Compound	Symmetry	System	Functional	Remark	Room-temperature resistivity [micro-ohm cm]	measured
TiTa₂W₃	P4/mmm, tetragonal	-	DFT (PBEsol)	-	11.3	-
NbTiMo₄	P3m1, trigonal	-	DFT (PBEsol)	-	8.2	-
LaNi4Zn2	I4/mmm	-	DFT (r2SCAN)	-	28.7	-
TiW₃	P4/mmm, tetragonal	-	DFT (PBEsol)	-	6.2	-
IrAgCu₂	Pmm2, orthorhombic	-	DFT (r2SCAN)	-	22.2	-
Y₃Sb₂Se	P3̄m1, trigonal	-	DFT (r2SCAN)	-	29.4	-
MgIn2	P-62m	-	DFT (r2SCAN)	-	15.4	-
ZnCuSi	F4̄3m, cubic	-	DFT (PBEsol)	-	6.8	-
SrCu₂	I4₁/amd, tetragonal	-	DFT (PBEsol)	-	12.3	-
VWGe	P6̄2m, hexagonal	-	DFT (r2SCAN)	doubtful	192.6	-
CaNiAsN	P4/nmm, tetragonal	-	DFT (r2SCAN)	-	40.3	-
SrAu₂Cd	R3̄m, rhombohedral	-	DFT (r2SCAN)	-	12.4	-
MgLaAgSi₂	I4̄m2, tetragonal	-	DFT (PBEsol)	-	36.8	-
PtAlSi	F4̄3m, cubic	on the lattice of PtGaSi	DFT (PBEsol)	-	11.2	-
Ti₃Rh	Cmcm, orthorhombic	-	DFT (r2SCAN)	-	44.1	-
Pd₃In	Pm3̄m, cubic	-	DFT (PBEsol)	-	10.6	-
full-Heusler LuPd₂Sn	-	+0.75% shear strain between [001] and [110]	DFT (r2SCAN)	-	42.4	unstrained LuPd2Sn (Fm-3m): resistivity 64.4 μΩ cm (polycrystal, 300 K, ac van der Pauw four-probe)
Ta2WMo	Fm-3m	-	DFT (PBEsol)	doubtful: two programs disagree under PBEsol	4.6	-
AgLaSn	I4/mmm, tetragonal	-	DFT (r2SCAN)	-	154.2	-
TiMo₃CN₃	P3m1, trigonal	-	DFT (PBEsol)	-	64.4	-
CaCu	Cmcm, orthorhombic	-	DFT (r2SCAN)	-	9.3	-
SrCu₂GeSi	I4mm, tetragonal	-	DFT (r2SCAN)	-	10.5	-
TaMo₂C₃	P6̄m2, hexagonal	-	DFT (r2SCAN)	-	27.5	-
Pd₂AuAl	P4/mmm, tetragonal	-	DFT (PBEsol)	-	5.8	-